Simulation summary

According to GGA-PBE, tetragonal RbLaSn2O6 (space group P4/mmm) has a volume of 14 Å³/atom.

According to MACE-MPA-0 (machine-learned potential), SrCaTa2O6 (space group I-42m) (-1.5% biaxial strain in the (110) plane) has a volume of 13 Å³/atom.

According to GGA-PBEsol, GaSb (at 2 GPa) has a volume of 28 Å³/atom.

According to r²SCAN, tetragonal W3Si (space group P42/nbc) has a volume of 15 Å³/atom.

At the GGA-PBEsol level, wurtzite Si0.5Ge0.5 shows a volume of 21 Å³/atom.

At the GGA-PBE level, TaN (space group P63mc) shows a volume of 13 Å³/atom. When TaN (P6/mmm) is measured, the volume is 11.28 Å³/atom (diffraction).

At the PBE+D3(BJ) level, WMoS2Se2 (space group P3m1) (+3% biaxial strain in the (0001) plane) shows a volume of 19 Å³/atom.

At the GGA-PBEsol level, orthorhombic CuFeNi6 (space group Cmmm) shows a volume of 11 Å³/atom.